Simulation summary

| Formula | Space group | Case | observed | Theory | Remark | Result |
|---|---|---|---|---|---|---|
| two-dimensional GeSe monolayer with the SnS-type lattice | - | zigzag strain: -2%, armchair axis: fixed, ions relaxed, initial structure: polar | - | r2SCAN+rVV10 | not checked against measurements; the polarization's branch is taken from another method | in-plane electric polarisation (P_2D) 515 pC/m; Z_eff per metal atom over its polar displacement 4.8 e |
| clean, distorted cubic TaN(100) surface | - | surface Ta atom (bonded to 5 N, and to O of the adsorbate; 0.5 Å below the adsorbate-free surface's top heavy atom; one of 2 alike) beside reacted acetylacetone (enol) (split into C5H7O (on Ta) and OH (on Ta)), θ = 0.65 nm⁻² | - | RPBE ΔSCF on r2SCAN+rVV10 geometries | its lab check passed, but had no case like this; the thin slab distorts; the surface is metastable, as it has a lower form; the slab is probably too thin, so it may be 0.4 eV off; other products may be lower | XPS chemical shift of Ta 4f7/2 from the substrate component 0.03 eV |
| reaction SiH4* + I* → SiH3* + HI* on Si-terminated tetragonal MoSi2(112) | - | - | - | optB88-vdW//rev-vdW-DF2 | not checked against measurements | ΔE_rxn (species adsorbed separately) 0.75 eV |
| bulk solid phase of MgO | Fm-3m | etch reaction MgO(s) + 2 Hacac(g) → Mg(acac)2(g) + H2O(g) | - | RPBE//r2SCAN+rVV10 | only r2SCAN+rVV10 has a lab check's verdict | overall reaction energy, normalised to the number of atoms removed -0.28 eV |
| amorphous Si2N2O with surface NH2 (1.7 nm⁻²), OH (3.4 nm⁻²) and NH (3.4 nm⁻²) | - | band of the scissor of NH2 bonded to Si (2 modes per cell), in-plane cell area of 1.2 nm² | - | r2SCAN+rVV10 | not checked against measurements; one small patch, and a learned potential made the glass | integrated IR absorption intensity per cell, polarised along the surface normal 71 km/mol |
| CO adsorbed at the bare (101) facet of anatase-phase TiO2 | - | intact molecule, surface coverage 0.86 nm^-2 | - | r2SCAN+rVV10 | - | minimum C-Ti distance between adsorbate C and surface Ti 2.48 Å; largest change in C–O bond distance upon adsorption -0.005 Å |
| overlayer of O atoms on the mixed Si/Ti termination of C54-type TiSi2(131) (axes chosen so that a < b < c) | - | in-plane cell area 1.11 nm² | - | harmonic free energies on rev-vdW-DF2 | not checked against measurements; rough, and ignores reactions; a lower bound, as no denser layer was counted | equilibrium adsorbate coverage at 200 °C, p(O2) = 10 Pa 16.3 per nm²; equilibrium adsorbate coverage at 300 °C, p(O2) = 10 Pa 16.3 per nm²; equilibrium adsorbate coverage at 400 °C, p(O2) = 10 Pa 16.3 per nm² |
| gas-phase reaction SiI3OC(CH3)(CHC(CH3)(O)) → CH3C(O)CHCCH2 + SiI3OH | - | - | - | transition-state theory on ωB97M(2)//PBE0-D3(BJ) with Lindemann falloff | the same calculation in ωB97M-V missed its lab check on main-group rates | log10 of the rate coefficient in s⁻¹ at 300 °C with N2 as bath gas at 100 Pa -13.7 |
| cubic Cu | Fm-3m | unsupported (100) film with a thickness of 5.01 nm, made, 28-atomic-layer-thick film | - | PBEsol on rescaled r2SCAN geometries | not checked against measurements | energy per atom relative to the bulk crystal at 0 K 0.050 eV/atom; excess energy per unit nominal surface area at 0 K 1.77 J m⁻² |
| cubic Ni3Si | Pm-3m | interstitial O diffusion | - | PBEsol on rescaled r2SCAN geometries | not checked against measurements | migration barrier for 3D diffusion without ZPE correction 0.69 eV; ZPE-corrected 3D migration barrier (ZPE from r2SCAN) 0.62 eV |
| layered hexagonal (held flat) Al0.75Sc0.25N with compensating vacancies on 4.17% of the cation sites and compensating vacancies on 4.17% of the N sites | - | stress-free, Al34Sc12N46 SQS supercell, one configuration | - | r2SCAN | not checked against measurements | total energy difference with respect to the wurtzite phase 76.3 meV per formula unit |
| CH2-bridged OSG (SiCOH) with CH2 at 25% of the bridging sites (modeled as Si32C16O48H32) | - | one CO2 molecule, most favorable site in one cell, center to nearest glass atom 2.76 Å before insertion, shortest contact after insertion 2.62 Å for O–H, no thermal motion | - | r2SCAN+rVV10 | the glass is a bond-switching model | 7th highest harmonic eigenfrequency of the guest with the glass immobilised 80 1/cm; 8th highest harmonic eigenfrequency of the guest with the glass immobilised 60 1/cm; 9th highest harmonic eigenfrequency of the guest with the glass immobilised 40 1/cm |
| hexagonal Al5Co2 | P63/mmc | - | formation enthalpy -290 kJ/mol (experimental value quoted from de Boer et al.) | rev-vdW-DF2 | - | ΔE_f -0.46 eV/atom |
| the reaction RuCp2* → Ru(cyclo[CCHCHCHCH])(Cp)* + H* on Ru(0001) precovered with 3.8 NH per nm² | - | 1.59 nm² cell | - | RPBE//rev-vdW-DF2 | any barrier to entering the layer is left out | transition-state energy referenced to the vapour-phase reactant 1.18 eV |
| heavily doped GaAs (F-43m) with 3.12% substitution of Ga by Mg ([Mg] = 6.9×10²⁰ cm⁻³) | - | periodic dopants in the neutral charge state, lattice vectors of the r2SCAN-relaxed undoped host, spin-orbit effects omitted | - | HSE06 on r2SCAN geometries | not checked against measurements | depth of the Fermi level below the VBM 0.220 eV; E_CBM − E_F 1.519 eV |
| the gas-phase reaction MoCl5 + HOSiH2OSiH2OH → Mo(OSiH2OSiH2OH)Cl4 + HCl | - | second reactant: a molecular model of a pair of neighbouring silanols; surface modeled: silica | - | ωB97X-D3(BJ) | the new group bends back onto the metal, which a surface may not allow | ΔS_rxn at 298 K and 1 bar -66.2 J/(mol K); change in zero-point energy on reaction -6.3 kJ mol⁻¹ |
| diffusion of the Ni self-interstitial along the metastable form of the coincidence interface of NiAl(110) with N-terminated wurtzite AlN(000-1) | - | commensurate 8:11 interface supercell, rotated 12.4°, AlN strained 3.7%/-2.7% | - | RPBE | the same calculation in r2SCAN missed its lab check; an idealized interface; the defect's lowest form includes an antisite, and might come apart; a path might leave an antisite behind; may depend on the cell's width; the clean interface may be only metastable | [001] migration barrier 1.98 eV; excess migration barrier over bulk for the easiest direction 0.56 eV; migration barrier in the easiest direction minus the bulk's, plus the segregation energy -2.74 eV |
| oxygen-deficient Ca-doped rutile TiO2 (1 Ti-site Ca and 1 O vacancy in 16 f.u.) | - | lowest arrangement found, stress-free, space group Fmm2, the ideal rutile cell's axes a ≤ b | - | PBEsol on r2SCAN+rVV10 geometries | not checked against measurements; the rutile cell can't hold a distortion that may lower it | average BEC of O along a -2.83 e; average Z*_bb(O) -2.83 e; mean oxygen Born dynamical charge along c -3.48 e |
| the gas-phase dissociation HfHCl2 → HfHCl + Cl | - | - | - | CCSD(T)//ωB97X-D3(BJ) | not checked against measurements | BDE(0 K) 5.31 eV |
| bare (0001) surface of α-Al2O3 | - | Cl atom (bonded to Al of the surface) of the adsorbed product of the step SiMe3Cl → SiMe3* + Cl*, θ = 0.73 nm⁻² | - | HSE06 ΔSCF on r2SCAN+rVV10 geometries | its lab check passed, but had no case like this; the product may have lower forms | BE(Cl 2p3/2) relative to E_vac of the surface prior to adsorption (single-line experimental calibration) 202.99 eV |
| NH2/NH-terminated β-Si3N4(0001) (6.0 NH2 nm⁻², 6.0 NH nm⁻²) | - | band of the Mo-F stretch of F bonded to Mo (2 modes per cell) at the reacting site after the step N-MoF5* + N2H4 → N-MoF4(NHNH2)* + HF (earlier: MoF6 binds at N-H and loses F as HF; one surface proton had also moved), in-plane cell area of 1.5 nm² | - | r2SCAN+rVV10 | the product may have lower forms | ⟨d⟩ of the stretching bonds 1.946 Å; longitudinal interatomic force constant (Cartesian IFC) of the bond 13.7 eV/Å² |
| clean Pt(111) | - | full inhibitor layer of acetic acid (bound by AcOH → C2H3O2* + ½ H2), lateral cell area 1.67 nm², 7.2 molecules per square nanometre | - | RPBE//r2SCAN+rVV10 | r2SCAN+rVV10 missed its lab check on layers' densities and losses | mean ΔE_rxn per molecule 0.93 eV; reaction energy of putting back the most weakly held molecule 1.75 eV |
| amorphous 5:1:3 indium-gallium-zinc oxide | - | O atom (bonded to 2 In and 2 Zn at 1.98 to 2.17 Å) (the lower in coupling of 2 such), melt-quench model no. 1, without defects | - | r2SCAN with semicore states | such values missed their lab check; a learned potential made the glass | ¹⁷O quadrupolar coupling constant C_Q -2.63 MHz |
| amorphous In-Ga-Zn oxide (In:Ga:Zn = 2:1:2) | - | Zn atom (bonded to 5 O at 1.96 to 2.24 Å), defect-free, quenched sample 2 | - | LAK on r2SCAN geometries | such values missed their lab check; a learned potential made the glass | ⁶⁷Zn quadrupolar coupling constant C_Q -21.5 MHz |